With HSEsol+SOC, we obtain for NbV₃Fe₄Sb₄ (space group P4̄3m) a theoretical band gap of 1.23 eV.
Calculations on CsSnGaF6 (space group P1) with CAM-B3LYP (remark: doubtful: this method may have relaxed the cell to another structure than the given one) yield a theoretical band gap of 8.57 eV.
With mBEEF, we obtain for LiSrCuF6 (space group P312) (+2.25% uniaxial strain along [1-100]) a theoretical band gap of 1.99 eV.
With hybrid DFT (HSE06), we obtain for Ga₂S₃ (space group Imm2) a theoretical band gap of 2.64 eV. Experiment gives Ga2S3 (monoclinic, Cc) a band gap of 3.05 eV (single crystal, 300 K, thermoreflectance).
Calculations on HfZrS₄ (space group P2/m) with SCAN+rVV10 yield a theoretical band gap of 1.15 eV.
Calculations on SrCu₂Se₂ (space group P3̄m1) with GAM yield a theoretical band gap of 0.61 eV.
Calculations on Ir₃Rh (space group Pm3̄m) with hybrid DFT (HSE06) yield a theoretical band gap of 0.00 eV.
Calculations on cubic BaFeO₃ (space group Pm3̄m) (under 1.5 GPa) with rSCAN yield a theoretical band gap of 0.00 eV.